Simulation summary

Formula	Symmetry	Case	Method	Remark	Calculated energy gap [eV]	experiment
rock salt YbO	-	NM calculation	r2SCANh	-	0.00	YbO (Fm-3m): band gap = 0.25 eV (film, optical absorption)
Ag4CdGe2S7	Cc	-	HSE06 hybrid DFT	-	1.89	-
podlesnoite (BaCa2(CO3)2F2)	-	-	r2SCAN+rVV10	-	5.36	-
GaCrO3	R32	-	r2SCAN meta-GGA	-	2.83	-
FeNb2O6	Pbcn, no. 60	-	HSE06 hybrid DFT	-	2.39	optical gap = 2.08 eV (columbite, Fe2+ to Nb5+ charge-transfer transition)
ordered Sb2Te2.5Se0.5	Cm, no. 8	-	r2SCAN+rVV10	without spin-orbit coupling	0.24	-
Ga36SbN35	P3m1, no. 156	-	r2SCANh	-	1.80	-
Zr3InN	Cmcm, no. 63	-	HSE06 hybrid DFT	-	0.00	-
beta-HgCrO4	-	-	HSE06 hybrid DFT	-	2.74	-
AcSiSe3	P21/c, no. 14	-	DD-r2SCANH with spin-orbit coupling	-	3.63	-
Pt4Te3Br4	P-1, no. 2	-	HSE06+D3	-	1.23	-
Sn(SCN)F	Pnma, no. 62	-	r2SCAN+rVV10	-	2.96	-
MnGaAl	Amm2, no. 38	-	r2SCAN meta-GGA	-	0.00	-
Ag3PTe4	Pmn21	-	HSE06 hybrid DFT	-	0.64	-
Fe(SCN)2	C2/m, no. 12	-	HSE06 hybrid DFT	-	2.92	band gap = 3.2 eV (powder, diffuse reflectance)
SrZnB2O5	C2, no. 5	-	HSE06 hybrid DFT	-	5.54	-
Mn24BrF47	P1, no. 1	-	r2SCAN+U	-	3.64	-
SrYScTe4	Pnma, no. 62	-	HSE06 hybrid DFT	-	1.27	-
Hg8Cd7NbTe8S8	P1, no. 1	-	HSE06 hybrid DFT	-	0.00	-
Sr3BiBr3	Pm-3m	-	HSE06 hybrid DFT	-	2.18	-
MgO	F-43m, no. 216	-	HSE06 hybrid DFT	-	5.30	MgO (Fm-3m): band gap = 7.7 eV (direct, optical)
L12 Pd3Au	-	-	r2SCAN meta-GGA	-	0.00	-
BiGa2Se4	P4/nnc	-	HSE06 hybrid DFT	-	2.84	-
Ti2Si2O7	C2/m, no. 12	-	r2SCAN meta-GGA	-	1.04	-
triclinic CaGe2O5	-	-	HSE06 hybrid DFT	-	4.63	-
Ba4In2Te2S5	P4/mbm, no. 127	-	HSE06 hybrid DFT	-	2.92	-
Co2Sn3S3	R-3, no. 148	-	HSE06 hybrid DFT	-	0.98	-
Sr2BiRuO6	C2/m, no. 12	-	HSE06 hybrid DFT	-	1.23	-
CoAl31	Pm-3m, no. 221	-	r2SCAN meta-GGA	-	0.00	-
Ca2Ge3O8	C2/m, no. 12	-	DFT (PBEsol)	-	3.15	-
Cu2MoBr6	C2/m, no. 12	-	r2SCAN+rVV10	-	0.00	-
CdZn15O16	Cm	-	r2SCANh	-	2.01	-